crystal; symmetry; system; experimental value; theory; remark; result
ordered Mg0.5Zn0.5TiO3; R3; compare: mixture; -; PBEsol; -; "PBEsol equilibrium volume 10.21 Å^3/atom; formation energy calculated with the PBEsol functional -2.750 eV atom⁻¹"
BiAgCs2Br6; Cmcm; -; BiAgCs2Br6 (cubic double perovskite, Fm-3m): band gap = 2.22 eV (powder, UV-Vis absorption); HSEsol; -; calculated band gap 1.43 eV
Al3Tl2K2F13; P2_1/c; -; -; r²SCAN+rVV10; -; net spin moment 0.00 μ_B/atom
HfSnO3; R3m; -; -; r²SCAN+rVV10; -; net spin moment 0.00 μ_B/atom
TaON; Pca21; -; -; HSE06; -; net spin moment 0.00 μ_B/atom
Ag3TlO3; R-3c; -; -; r2SCAN; -; formation energy from the elements -0.34 eV atom⁻¹
ordered ZrMnIn0.5Al0.5; Cmcm; -; -; r2SCAN; -; "ρ 6.51 g/cm^3; ΔE vs. competing phases -6 meV per atom; cohesive energy (E_coh) 4.33 eV atom⁻¹; DOS at the Fermi level 0.46 per eV per atom"
HgSrO2; R-3m; -; -; r²SCAN+rVV10; -; "ρ 6.70 g/cm^3; ΔE vs. competing phases -131 meV per atom; cohesive energy (E_coh) 3.97 eV atom⁻¹"
Ni2KF7; Imma; -; -; r²SCAN+U; -; net spin moment 0.20 μ_B/atom
LuBiB2O6; P2_1; -; -; r²SCAN with spin-orbit coupling; -; "VBM spin splitting (r2SCAN) 20 meV; CBM spin splitting (r2SCAN) 348 meV; valence-band-edge valley splitting calculated with r²SCAN 20 meV"
InPtLi2; F-43m; -; -; r2SCAN; -; "ρ 8.49 g/cm^3; cohesive energy (E_coh) 3.44 eV atom⁻¹; DOS at the Fermi level 0.34 per eV per atom"
AlTm3S6; R3; -; -; r2SCAN; 4f levels left out; calculated band gap 2.69 eV
TaZnO2N; Cc; -; -; HSE06; -; calculated band gap 3.87 eV
CuMnAsS; Cmcm; -; -; r2SCAN; -; "maximum local magnetic moment 3.99 μ_B; saturation magnetization 0.00 T; FM stabilisation energy against the most favourable competing order -105 meV per magnetic atom"
SnAlNb6; Pm-3; -; -; r2SCAN; -; "ρ 8.10 g/cm^3; ΔE vs. competing phases 23 meV per atom; cohesive energy (E_coh) 5.90 eV atom⁻¹; DOS at the Fermi level 1.30 per eV per atom"
Mg2PbI6; P-3m1; -; -; HSE06+D3; -; formation energy from the elements -1.01 eV atom⁻¹